Computed values

DFT (PBE) run on WRe (Cmmm) finished: bulk modulus K = 331 GPa
HSEsol run on Bi3SbTe6 (R3m, no. 160) finished: calculated lowest direct band-gap energy E_dir = 0.384 eV
DFT (PBEsol) run on Cu4Mn4PAs3 (Amm2, no. 38), under biaxial strain of -1% in the (001) plane (remark: not the ground state; doubtful) finished: cell parameter a = 3.454 Å, lattice parameter b = 6.992 Å, shortest As–neighbor distance in the first coordination shell = 2.334 Å, maximum first-shell As–neighbour separation r_max = 2.638 Å, ε_⊥ (normal to the (001) plane) = 0.607 %
DFT (PBE) run on Ge3CoAs3 (P2_1, no. 4) finished: heat of formation = -0.12 eV/atom
PET-MAD-S 1.6 (machine-learned potential) run on Hf2Mo2CN3 (R-3m, no. 166) finished: heat of formation = -0.94 eV/atom
DFT (LDA) run on BaPb2P2 (P-3m1, no. 164) (remark: doubtful: the gap is so narrow that the bands may be crossed or inverted) finished: calculated energy gap = 0.04 eV
DFT (PBE) run on NbCo2Ni (P4/mmm) finished: crystallographic density D_x = 8.855 g/cm^3, ⟨d_NN⟩ = 2.507 Å, cell parameter a = 2.671 Å, average Ni-site bond length (8 nearest neighbors) = 2.452 Å
DFT (PBE) run on Y6Fe4Pd13 (Im-3m, no. 229) finished: magnetic moment per atom = 0.58 Bohr magnetons per atom
DFT (LDA) run on PbZnNCl (P3m1, no. 156), under biaxial strain of +1.5% in the (0001) plane finished: reciprocal of the direction-averaged inverse hole effective mass = 1.183 m₀
DFT (PBE) run on Sr2Cl2BrI (R3m, no. 160), under biaxial strain of +2.4% in the (0001) plane finished: cell parameter a = 4.942 Å, unit-cell parameter c = 30.50 Å, crystallographic density D_x = 3.497 g/cm^3, ⟨d_NN⟩ = 3.088 Å, shortest Cl–neighbor distance in the first coordination shell = 2.978 Å, maximum first-shell Cl–neighbour separation r_max = 2.981 Å
SCAN run on HfMoN2 (P-6m2, no. 187) finished: heat of formation = -1.00 eV/atom
DFT (PBE) run on TiRuO4 (Pmn2_1, no. 31), uniaxial [001] strain of -0.75% finished: calculated energy gap = 0.00 eV
DFT (PBEsol) run on GaAl4As5 (R3m, no. 160), under biaxial strain of -0.5% in the (11-20) plane finished: cell parameter a = 4.003 Å, unit-cell parameter c = 48.91 Å, crystallographic density D_x = 4.036 g/cm^3, ⟨d_NN⟩ = 2.449 Å, shortest As–neighbor distance in the first coordination shell = 2.446 Å, maximum first-shell As–neighbour separation r_max = 2.456 Å
DFT (PBEsol) run on bcc Mo finished: cell parameter a = 3.131 Å, crystallographic density D_x = 10.38 g/cm^3, ⟨d_NN⟩ = 2.711 Å [experiment: a = 3.147 Å (bcc, powder, 298 K, filings annealed 1000 C for 3 h), density 10.22 g/cm³ (at STP)]
GFN1-xTB (tight binding) run on Ge2C3 (R3m, no. 160), under biaxial strain of -2% in the (0001) plane finished: V/N = 11.1 A^3/atom
GW (G₀W₀@PBE) run on InGaP2 (P3m1, no. 156), uniaxial [0001] strain of +1% finished: calculated energy gap = 1.26 eV [experiment: unstrained InGaP2 (alloy, F-43m): band gap 1.9 eV (295 K)]
HSE06@PBE run on HfO2 (P6_422, no. 181), external pressure of 1 GPa (remark: doubtful: the cell's symmetry or starting geometry may have kept it from a lower structure) finished: calculated lowest direct band-gap energy E_dir = 6.100 eV [experiment: HfO2 (phase not stated) at ambient pressure: smallest direct gap 5.9 eV]
DFT (PBEsol) run on InScN2 (P3m1) finished: electron effective mass = 0.19 m₀
DFT (r2SCAN) run on Sc5Al2As7 (C2/m) finished: near-Fermi-level density of states (DOS, window half-width ≈ 0.4 eV) = 0.132 states/eV per atom
DFT (PBEsol) run on ZrVIrSi2 (I-4m2), on the lattice of ZrVCoSi2 finished: magnetic moment per atom = 0.21 Bohr magnetons per atom
DFT (LDA) run on anti-CdI2-type Ti2O, +1.5% (0001) biaxial strain, out-of-plane dimension fixed finished: near-Fermi-level density of states (DOS, window half-width ≈ 0.2 eV) = 0.366 states/eV per atom, strain-induced change in total energy = 7.652 meV atom⁻¹, ⟨σ_∥⟩ (tension positive) = 6.697 GPa
HSE06@PBE run on WMoSeS2Te, freestanding sheet, +1.6% uniaxial strain along the shortest lattice vector, other dimensions fixed (remark: doubtful) finished: ionization potential = 6.10 eV
DFT (r2SCAN) run on CsRbMnO2 (P2_12_12_1, no. 19) finished: magnetic moment per atom = 0.00 Bohr magnetons per atom
HSE06@PBE run on AgLiTaNbO6 (R3, no. 146) finished: calculated energy gap = 3.98 eV
MACE-MPA-0 (machine-learned potential) run on TaNbN2 (C2/m) finished: heat of formation = -0.97 eV/atom
SevenNet-0 (machine-learned potential) run on cubic RbGeBr3 finished: softest optical mode frequency at q = 0 (negative if unstable) = -95.32 cm^-1
DFT (LDA) run on Zr2CrSi6 (C222) (remark: doubtful: the average over energy may be far from the value at the Fermi level itself, and can even change the other way) finished: near-Fermi-level density of states (DOS, window half-width ≈ 0.2 eV) = 0.348 states/eV per atom
EAM (force field) run on Ti2Ag (I4/mmm), at 4.5 GPa finished: V/N = 17.2 A^3/atom
DFT (LDA) run on SnO, freestanding sheet, uniaxial strain of -1.5% parallel to the shortest primitive vector finished: conduction band minimum below the vacuum level = 2.74 eV
DFT (PBE) run on PtFeCo3Ni3 (P4mm, no. 99) finished: magnetic moment per atom = 1.27 Bohr magnetons per atom
rigid-ion Morse (force field) run on ScZnAlO4 (R3m, no. 160) (remark: without LO-TO splitting) finished: maximum zone-center phonon frequency (no LO-TO splitting) = 795 cm^-1
DFT (PBEsol) run on Fe2CoPt (P2/m, no. 10) finished: near-Fermi-level density of states (DOS, window half-width ≈ 0.2 eV) = 1.041 states/eV per atom, average band velocity magnitude at E_F = 2.688 10⁵ m/s, spin polarisation of the electronic states near the Fermi level = -65.01 %, largest atomic spin magnetic moment = 2.803 Bohr magnetons